First-principles data

[PBEsol on rescaled r²SCAN geometries] tetragonal MoSi₂ (I4/mmm, no. 139), Clᵢ center, Cl₂ partial pressure of 1 bar, provided no compound precipitates (remark: not checked against measurements): common logarithm of the equilibrium Cl-to-host atom ratio in solid solution at 100 °C = -107.3, common logarithm of the equilibrium Cl-to-host atom ratio in solid solution at 400 °C = -61.7, common logarithm of the equilibrium Cl-to-host atom ratio in solid solution at 800 °C = -40.4
[LAK on r²SCAN geometries] In-Ga-Zn oxide (amorphous, 10:1:1 metal atomic ratio), In atom (bonded to 6 O; 3.79 Å from the defect) at an O vacancy holding one H (charge -1; as H on metal; the missing O was bonded to 2 In and 1 Ga; nearest metals In at 1.6 Å, In at 2.1 Å, Ga at 2.4 Å, Zn at 3.6 Å and In at 3.9 Å) (remark: such values missed their lab check, which had only other elements; a learned potential made the glass; it may ionize in a larger cell; metals trap two of the electrons, and in HSE06 such forms are almost never as stable as charge +1): nuclear quadrupole interaction constant C_Q(¹¹⁵In) = -113 MHz
[LDA] SnSSe (Se-Sn-S from the bottom) on PtSe₂ bilayer midway between AbC AbC and AbC BcA stacking, stacking listed bottom to top, anions in uppercase, layers strained to a common in-plane lattice constant (remark: not checked against measurements): stacking energy relative to AbC AbC = 28.01 meV per unit cell, interlayer gap Δz between the interfacial atomic planes = 2.864 Å, electrostatic potential step Δφ across the slab (vacuum above minus below) = -211.1 mV
[r2SCAN] Nb (Im-3m), (211) surface, 16.2 Å slab, with a stepped cut in a cell of 2.86 × 9.34 Å (remark: r2SCAN probably overstates the clean faces' magnetism): workfunction = 4.1 eV [expt.: work function 4.45 eV ((211) face)]